DFT results

Formula & Space group & Case & Method & Remark & Result & experiment \\
\hline
NiPtF6 & P312 & - & PBEsol+DMFT & - & computed band gap 2.71 eV & - \\
Li$_2$SrAsP & I4mm & - & PBEsol & - & volume 19.2 Å³/atom & - \\
Pd$_5$Sn & C2/m & - & PBEsol+DMFT & - & computed band gap 0.00 eV & - \\
K$_2$RuO$_2$F$_4$ & C2/m & - & HSE06 & - & computed smallest direct gap 3.262 eV & - \\
FeCo & Pnma & - & HSE06 & - & volume 12.2 Å³/atom & FeCo (Pm-3m): volume = 11.66 Å³/atom (diffraction) \\
PtFe4Ni3 & C2 & +4.5% uniaxial strain along [100] & HSE06 & - & computed band gap 0.00 eV & - \\
trigonal Ti2SiCrC4 & P3m1, no. 156 & on the lattice of Ti2SiMoC4 & PBEsol & - & transverse speed of sound in a polycrystal 3.989 km/s; elastic Debye temperature 579.7 K & - \\
C$_7$H$_5$Br$_2$NO$_2$ & P$\bar{1}$ & [010] axis strained uniaxially by +1% & r2SCAN+rVV10 & - & hole mass (harmonic mean over directions) 2.569 m_e; energy relative to the unstrained cell 0.096 meV/atom; uniaxial stress, positive in tension 0.269 GPa & - \\
MnFe$_3$ & Pmma & [100] axis strained uniaxially by +4.5% & r2SCAN & - & net moment 2.93 μB/atom & - \\
Ag$_3$NbSeTe$_3$ & Ima2 & - & LDA & doubtful: it includes the strain energy of another functional's geometry & energy relative to the R3m order 2.372 meV/atom & - \\
Pd$_6$AgAuZn$_4$ & I4/mmm & - & HSE06 & - & computed band gap 0.00 eV & - \\
Pb$_4$SnS$_3$Se$_2$ & I4/mmm & (110) in-plane biaxial strain of +3.6%, no out-of-plane cell relaxation & MACE-MPA-0 (machine-learned potential) & - & energy relative to the unstrained cell 22.52 meV/atom; mean in-plane stress, positive in tension 2.938 GPa & - \\
molybdenum(IV) selenide & C2/m & at a pressure of 0.5 GPa & r2SCAN+rVV10 & - & volume 20.8 Å³/atom & - \\
Rb$_3$MnO$_4$ & I$\bar{4}$2m & - & PBEsol & - & energy of formation -1.64 eV/atom & - \\
Bi$_2$RuTiO$_6$ & C2/m & - & MACE-MPA-0 (machine-learned potential) & without LO-TO splitting & top optical phonon 558 cm-1 & - \\
C$_{14}$H$_{14}$N$_4$O$_4$ & P$\bar{1}$ & at a pressure of 2 GPa & r2SCAN+D3(BJ) & without LO-TO splitting & top optical phonon 3242 cm-1 & - \\
InSbS & C2/m & - & rev-vdW-DF2 & - & lowest optical phonon at the zone centre (negative if imaginary) 46.10 cm⁻¹ & - \\
Li$_3$TeS$_3$F & R3m & - & SevenNet-l3i5 (machine-learned potential) & - & energy of formation -1.23 eV/atom & - \\
Y$_2$Ta$_2$Rh$_3$ & R$\bar{3}$m & - & r2SCAN & - & density of states within about 0.2 eV of the Fermi level 0.640 states/eV per atom & - \\
In$_3$Al$_4$P$_4$As$_3$ & R3m & at a pressure of 6 GPa & PBEsol & - & computed smallest direct gap 0.981 eV & - \\
tetragonal HfZrSnO6 & I4mm, no. 107 & - & HSE06+BSE & - & refractive index at 589 nm with excitons 2.273 & - \\
ordered AlAs$_{0.75}$Sb$_{0.25}$ & I$\bar{4}$2m & - & WC & - & volume 24.4 Å³/atom & - \\
LaSeO & Cmce & lattice fixed to that of LaSO & HSE06 & - & onset of strong absorption (10 per μm) 2.911 eV; reflectance at 589 nm 22.70 %; refractive index at 589 nm 2.820; extinction coefficient at 589 nm 0.000; refractive index at 193 nm 2.387; extinction coefficient at 193 nm 1.178 & - \\
CSi5 & R32 & +0.5% biaxial strain in the (0001) plane & GFN1-xTB (tight binding) & - & energy relative to the unstrained cell 0.609 meV/atom; mean in-plane stress, positive in tension 1.094 GPa & - \\
Ta3Fe2Au & P4/mmm & on the lattice of Zr3Fe2Au & HSE06 & doubtful: the cell isn't fully relaxed & net moment 0.64 μB/atom & - \\
La$_2$STeH$_2$ & P$\bar{3}$m1 & under uniaxial strain of +3% in the [1$\bar{1}$00] direction, other dimensions fixed & r2SCAN & - & hole mass (harmonic mean over directions) 0.767 m_e; energy relative to the unstrained cell 7.554 meV/atom; uniaxial stress, positive in tension 3.895 GPa & - \\
NbW8 & I4/mmm & +1.5% biaxial strain in the (001) plane & r2SCAN & - & lattice constant a 9.701 Å; lattice constant c 3.149 Å; density 17.52 g/cm³; mean distance to the nearest neighbour 2.755 Å; shortest distance from W to its first shell of neighbours 2.731 Å; longest distance from W to its first shell of neighbours 2.799 Å & - \\
MAX-phase Ti$_2$GaN & - & - & MS1 & - & density of states within about 0.2 eV of the Fermi level 0.389 states/eV per atom & - \\
BaPbNCl & Pmm2 & at a pressure of 4.5 GPa & vdW-DF3-opt1 & - & density of states within about 0.2 eV of the Fermi level 0.229 states/eV per atom; mean Fermi velocity 4.632 10⁵ m/s & - \\
Na$_2$FeC$_5$N$_6$H$_4$O$_3$ & Pnnm & (001) in-plane biaxial strain of -3%, no out-of-plane cell relaxation & r2SCAN & without LO-TO splitting & top optical phonon 3794 cm-1 & unstrained Na2FeC5N6H4O3 (Pnnm): highest zone-centre phonon = 3630 cm⁻¹ (FTIR) \\
Li$_2$PbSnS$_2$Se$_2$ & P$\bar{4}$2$_1$m & - & PET-OMat-S (machine-learned potential) & - & shear modulus (Hill average) 12.11 GPa; Young's modulus (Hill average) 31.68 GPa; highest zone-centre vibration of the computed cell 354.6 cm⁻¹; energy relative to the C2 order -8.797 meV/atom; Poisson's ratio (Hill average) 0.308; longitudinal speed of sound in a polycrystal 3.125 km/s & - \\
Ca$_3$Mg$_6$BiSb$_2$As$_3$ & P31m & - & r2SCAN & - & volume 26.1 Å³/atom & - \\